compound  space group  system  method  remark  result  measured
NHCl4  P-1  -  r2SCAN+D4  -  enthalpy of formation 0.01 eV atom⁻¹  -
Cd4CoI10 (cadmium cobalt iodide)  I-4, #82  -  r2SCAN+U  the magnetic order is undecided  maximum magnetic moment on an individual atom 2.60 μ_B; magnetization 0.04 T; energy of the lowest non-ferromagnetic order relative to the ferromagnetic state 0.0 meV per magnetic atom  -
beta-strontium carbodiimide  -  -  HSE06  -  calculated E_g^dir 5.42 eV  -
Cs3AcCl6 (cesium actinium chloride)  R-3, #148  -  PBE  -  cell volume per atom 47.3 Å3/atom  -
TlTeBrCl6  P3m1  -  r2SCAN+rVV10  -  density ρ 3.14 g cm⁻³; energy above the lowest-energy combination of other phases 55 meV atom⁻¹; cohesion energy 2.33 eV atom⁻¹  -
In2W3O12  R3  -  PBE  -  calculated VBM–CBM gap 4.09 eV  -
TlLuS2  R3m  -  r2SCAN+rVV10  -  calculated VBM–CBM gap 1.39 eV  -
Er6Sc2As7 (erbium scandium arsenide)  Fm-3m, #225  -  r2SCAN  -  cell volume per atom 23.9 Å3/atom  -
YMgAg2 intermetallic  Fm-3m, #225  spin-paired calculation  r2SCAN  -  G 16.3 GPa; modulus of elasticity in tension 45.3 GPa  -
Eu2CrTaO6  Fm-3m  -  r2SCAN+U  -  cell volume per atom 12.3 Å3/atom  -
scandium orthotantalate (ScTaO4)  P-1, #2  -  r2SCAN  -  density ρ 7.36 g cm⁻³; energy above the lowest-energy combination of other phases 15 meV atom⁻¹; cohesion energy 7.36 eV atom⁻¹  -
Ca(ClO4)2  Fddd  -  r2SCAN  -  net magnetic moment μ 0.00 μ_B/atom  -
Sc2OSe  P4/mmm, #123  -  PBE  -  net magnetic moment μ 0.00 μ_B/atom  -
Na2NiO2 (sodium nickel oxide)  C2/m, #12  -  r2SCAN+rVV10  -  G 40 GPa; modulus of elasticity in tension 103 GPa  -
NaSmO2  I41/amd  -  HSE06  4f levels left out  calculated E_g^dir 5.20 eV  -
cupric bromide (CuBr2)  P2_1/c, #14  -  r2SCAN+D4  -  enthalpy of formation -0.39 eV atom⁻¹  CuBr2 (monoclinic, C2/m): formation enthalpy -141.8 kJ/mol, or -0.4899 eV/atom
Tl3NbO4  Imm2  -  HSE06  -  net magnetic moment μ 0.00 μ_B/atom  -
lithium tetrafluoroberyllate (Li2BeF4)  Fd-3m, #227  -  r2SCAN0  -  cell volume per atom 8.0 Å3/atom  Li2BeF4 (R-3): volume 10.82 Å³/atom (diffraction)
LiCu3P8 (lithium copper phosphide)  P-1, #2  -  HSE06  -  calculated VBM–CBM gap 1.52 eV  -
KZnAs (potassium zinc arsenide)  P6_3/mmc, #194  start: r²SCAN  GW (G₀W₀@r2SCAN)  -  calculated VBM–CBM gap 1.49 eV  -
Zr3PdPt2Sn3 intermetallic  P3m1, #156  -  HSE06  -  calculated VBM–CBM gap 1.07 eV  -
CsB2F7  C2, #5  -  HSE06  -  cell volume per atom 19.8 Å3/atom  -
YSnF7 (yttrium tin fluoride)  P2_1, #4  -  r2SCAN  -  cell volume per atom 15.0 Å3/atom  volume 14.43 Å³/atom (293 K, diffraction)
BaPd2GeP  P4/nmm, #129  -  r2SCAN  -  bulk modulus 43 GPa  -